{"compound": "WTaGe2Si2", "space_group": "P4/mmm", "method": "DFT (PBE)", "calculated E_gap [eV]": 0.00}
{"compound": "ZrSi₄CGe₄", "space_group": "R3m", "method": "DFT (PBE)", "calculated E_gap [eV]": 0.00}
{"compound": "PdSe", "space_group": "F4̄3m", "method": "DFT (PBEsol)", "calculated E_gap [eV]": 0.00, "measured": "PdSe (B34, P42/m): band gap 0.2 eV (polycrystal, thermal gap, n-type)"}
{"compound": "Fe₃Co₄Ni₅", "space_group": "Pmmm", "method": "optB86b-vdW", "calculated E_gap [eV]": 0.00}
{"compound": "GaAlN₂", "space_group": "P3m1", "system": "ordered P3m1 structure with 38% unlike-atom pairs", "method": "DFT (PBEsol)", "calculated E_gap [eV]": 2.67}
{"compound": "W₄S₃Se₄Te", "space_group": "Cm", "system": "+0.8% uniaxial deformation along [010]", "method": "r2SCAN+D3(BJ)", "calculated E_gap [eV]": 0.92}
{"compound": "PbFCl-type BaFI", "method": "HSE06@PBE", "calculated E_gap [eV]": 4.81}
{"compound": "B2 ScRu", "system": "P = 2 GPa", "method": "DFT (PBEsol)", "calculated E_gap [eV]": 0.00}
{"compound": "GeSi₇", "space_group": "Cm", "method": "DFT-LDA", "calculated E_gap [eV]": 0.47}
{"compound": "LiF", "space_group": "Fm-3m", "system": "+1% uniaxial strain along [001]", "method": "GW (G0W0@PBE)", "calculated E_gap [eV]": 13.23, "measured": "unstrained LiF (Fm-3m): band gap 14.2 eV (bulk)"}
{"compound": "FeCrO4", "system": "sheet", "method": "RPBE", "calculated E_gap [eV]": 0.00}
{"compound": "Cu6SnMoS8", "space_group": "Pm", "system": "+1% biaxial strain in the (001) plane", "method": "PBE+U", "calculated E_gap [eV]": 0.23}
{"compound": "cubic KTaO₃", "method": "rSCAN", "calculated E_gap [eV]": 2.59, "measured": "band gap 3.5 eV (powder, diffuse reflectance)"}
{"compound": "GaAlSb₂", "space_group": "R3m", "system": "[0001] axis strained by -2.25%, remaining dimensions unchanged", "method": "HSE06@PBE", "calculated E_gap [eV]": 0.72}
{"compound": "c-BP", "method": "HSE06 hybrid DFT", "calculated E_gap [eV]": 1.95, "measured": "band gap 2.2 eV (powder, optical spectroscopy)"}
{"compound": "PbBi5", "space_group": "P-62m", "system": "at 1.5 GPa", "method": "DFT (PBE)", "calculated E_gap [eV]": 0.00}